Simulation summary

Formula, Space group, System, Theory, Calculated bandgap [eV], experimental value
rhombohedral HfTeCl2, R3m, -, HSE, 2.2, -
orthorhombic LaYW2N6, Amm2, -, GGA-PBEsol, 1.2, -
tetragonal RbNa2CuO2, I4/mmm, on the lattice of CsNa2CuO2, GGA-PBEsol, 1.5, -
Ca3SrNb2O9, P-3m1, -, HSE, 4.5, -
tetragonal Ag2AlSn, P4/mmm, -, HSE, 0.0, -
tetragonal Nb2FePtSn2, I-42d, -1.5% biaxial strain in the (100) plane, HSE, 1.0, -
Cs4Br3I, Cmmm, -, GW (G₀W₀@HSE06), 6.6, -
orthorhombic CsYLuF7, Amm2, -, HSE, 8.9, -
tetragonal BaCaMg, I4mm, on the lattice of BaCaZn, HISS+SOC, 0.0, -
CaScS2, P4/mmm, on the lattice of CaYS2, HSE, 0.0, -
Au2Al2Se3Te, C2, at 6 GPa, HSE, 1.9, -
tetragonal Sc2RuZn2, I4/mmm, -, rev-vdW-DF2, 0.0, -
Au2CuAl3, P-3m1, -, TM, 0.0, -
paramontroseite VO2, Pnma, -2% biaxial strain in the (001) plane, GGA-PBEsol, 0.0, unstrained VO2 (P21/c): band gap = 0.7 eV (300 K)
rhombohedral CdCN2 (cadmium carbodiimide), R-3m, "+1.6% biaxial strain in the (11-20) plane, other dimensions held", DD-RSH-CAM, 4.3, -
cubic Fr2NaGaF6, Fm-3m, -, mTASK, 9.5, -
Pt3In, Cmmm, -, HSEsol+SOC, 0.0, "Pt3In (Cu3Au type, Pm-3m): band gap = 0 eV (a metal, no gap)"
orthorhombic Cr2Mn, Cmcm, "+1.6% biaxial strain in the (010) plane, other dimensions held", GGA-PBEsol, 0.0, -
tetragonal Sr2AlO3H, I4mm, -, DFT-LDA, 3.6, -
wurtzite magnesium selenide, -, +1% biaxial strain in the (0001) plane, r²SCAN+D3(BJ)-ATM, 3.3, "unstrained MgSe (zinc blende, F-43m): band gap = 4.05 eV (300 K)"
cubic HfRuIrTl, F-43m, on the lattice of HfRuIrAl, r²SCAN+rVV10, 0.0, -
cubic Cs2LiAlCl6, Fm-3m, +0.75% biaxial strain in the (111) plane, TASK, 6.5, -
tetragonal Ce4Mn4SiGe3, I4mm, -, r²SCAN, 0.0, -
trigonal CaLa2Te3, P-3m1, +1.8% shear strain between [0001] and [1-100], HSE03, 0.0, -
tetragonal FrAgHgS2, I-4m2, -, HSE12s, 1.3, -
monoclinic ordered Ge0.25Si0.75, P2/m, -, HISS, 1.0, -
CoNiTe2O2, P4mm, +1.2% biaxial strain in the (001) plane, LDA+U, 0.0, -
AuLi2PSe4, I-42m, -, HSE, 1.8, -
rhombohedral Al2O3 (aluminum(III) oxide), R3m, "+3% biaxial strain in the (0001) plane, other dimensions held", N12-SX, 5.9, unstrained Al2O3 (R-3c): band gap = 8.8 eV
GeSb2Se4, R-3m, -1.5% uniaxial strain along [0001], HSE, 0.3, -
KLi2BiS4, I-42m, -, HSE, 2.2, -
tetragonal Ga2AlBN4, P-42m, -, HSE, 4.3, -